Calculated properties

Formula  Symmetry  Theory  Calculated bandgap [eV]  observed
TaV4Fe5  P4/mmm  DFT (r2SCAN)  0.00  -
AgMn4O8  C2/m  hybrid DFT (HSE06)  0.00  -
Na2PbPuF8  Pmmm  DFT (r2SCAN)  0.93  -
Ca2PtAg  P21/m  DFT (r2SCAN)  0.00  -
Sr2MnRh3Sb4  P-4m2  DFT (r2SCAN)  0.00  -
BaTiP2S8  P-3  hybrid DFT (HSE06)  1.56  -
bismuth nickel oxide (BiNiO3)  R3  r2SCAN+U  0.00  BiNiO3 (triclinic distorted perovskite, P-1): band gap = 1.1 eV (powder, soft X-ray emission and absorption)
Sr3Ca5Mn7TiO24  Cm  hybrid DFT (HSE06)  2.04  -
Lu2Ni2In  P4/mbm  DFT (r2SCAN)  0.00  -
CrTaO5  Pnma  hybrid DFT (HSE06)  1.18  -
K2(NH3)H2  Cm  hybrid DFT (HSE06)  4.54  -
LuBi(BO3)2  R-3  hybrid DFT (HSE06)  5.25  -